First-principles data

According to r2SCAN, SrMnPF (P4/nmm, #129) has a formation energy of -2.26 eV/atom.
At the PBE level, Mn2Fe2Co3Ni (P4/mmm, #123) shows a calculated energy gap of 0.00 eV.
According to r²SCAN+rVV10, Pt2ZrS6 (P-31m, #162) has a calculated energy gap of 1.22 eV.
At the r2SCAN level, ZnAl2Te4 (C2221, #20) shows a calculated energy gap of 1.84 eV.
According to r2SCAN, Co6H (R-3m, #166) has a largest local moment of 1.99 μB, a μ_0M_s of 1.87 T, an abs(P(EF)) of 69 % and an energy of the lowest non-ferromagnetic order relative to the ferromagnetic state of 20 meV per magnetic atom.
At the r²SCAN+rVV10 level, RbH2SBr (Pmma, #51) shows a calculated energy gap of 4.62 eV.
According to r²SCAN+rVV10, Sr2BN2I (P-6m2, #187) has a me* of 0.41 mₑ.
According to r²SCAN+U, Mn5O8 (R-3m, #166) has a largest local moment of 3.88 μB, a μ_0M_s of 0.00 T and an energy of the lowest non-ferromagnetic order relative to the ferromagnetic state of -15 meV per magnetic atom. In the lab, Mn5O8 (C2/m) shows an ordered moment of 3.8 μB (for Mn, 9 K, neutron powder diffraction).